Computed values

r²SCAN gives NaCa2 in P4/nmm a shear modulus of 7 GPa and a Young's modulus of 19 GPa. LDA predicts that Mo2GaC MAX phase has a density of 8.90 g/cm³, an energy above competing phases of 26 meV/atom and a states at Fermi level of 0.55 per eV per atom. When Mo2GaC (P63/mmc) is measured, the density is 8.79 g/cm³ (theoretical density from lattice parameters). r²SCAN predicts that Ga4SnO7 in Pmn2_1 has a calculated band gap of 3.13 eV. HSE06 predicts that SrMn4O8 in P2_1/c has a calculated band gap of 3.16 eV. r2SCAN+rVV10 predicts that CuGaSnS4 in Imma has a calculated band gap of 0.88 eV. r²SCAN predicts that the (001) Ti3ZnO surface in Cmcm has a surface energy of 2.03 J/m2. r²SCAN predicts that La2Co2O3Se2 in I4/mmm has a largest atomic moment of 2.39 μB, a magnetisation of 0.00 T and a lead of parallel spins over the best other order of -36 meV per magnetic atom. When it is measured, the ordered moment is 3.29 μB (for Co, neutron powder diffraction). diffusion Monte Carlo on cohesion (with LDA's fixed nodes, against r2SCAN) predicts that MgSeO3 in Pnma has a correction by diffusion Monte Carlo to the cohesive energy of -0.10 eV per atom.